First-principles data

According to DFT (PBE), TaNbW2C4 (P2/m) (-1% equibiaxial strain in (100)) has a volume per atom of 11 Å^3/atom.
At the EAM (force field) level, CoPd3 (P4/mmm) shows a volume per atom of 14 Å^3/atom.
According to DFT (PBEsol), FeB4 (Pnnm) has a volume per atom of 7 Å^3/atom. Measurements on it find a volume of 7.28 Å³/atom (diffraction).
According to vdW-DF, HfTiPtSe6 (P3m1) ((0001) in-plane biaxial strain of +4.5%, no out-of-plane cell relaxation) (remark: doubtful) has an average DOS within approximately ±0.2 eV of the Fermi level of 0.216 states/eV per atom.
At the TASK level, WMo3Te8 (Pmm2) (remark: doubtful) shows a hole conductivity effective mass (directional harmonic mean) of 0.658 mₑ.
At the PET-OMat-S (machine-learned potential) level, Hf2TiNbN4 (Pmmm) (+2% equibiaxial strain in (100)) shows a volume per atom of 11 Å^3/atom.
According to rVV10, SnPBr (P3m1) (pressurized to 1 GPa) has a lowest optical-branch frequency at the BZ center (negative for an imaginary mode) of 41.00 cm-1.
At the PET-MAD-S 1.6 (machine-learned potential) level, YSc2F9 (Cmmm) shows a bulk modulus K of 89 GPa.
According to GFN1-xTB (tight binding), zinc-blende InP (F-43m) (-0.75% uniaxial strain along [110]) has a strain energy Es of 0.330 meV atom⁻¹ and a uniaxial stress (tension positive) of -0.541 GPa.
According to PBE+D3(BJ), a two-dimensional (2D) nanosheet of SnSSe has an electron affinity of 5.3 eV.
According to PET-OMat-S (machine-learned potential), Au3Cu3Sn2 (Amm2) (+4.5% axial strain in the [100] direction) has a strain energy Es of 3.883 meV atom⁻¹ and a uniaxial stress (tension positive) of 1.569 GPa.
According to PET-MAD-S 1.6 (machine-learned potential), WMoAgAl5 (P4/mmm) has a volume per atom of 15 Å^3/atom.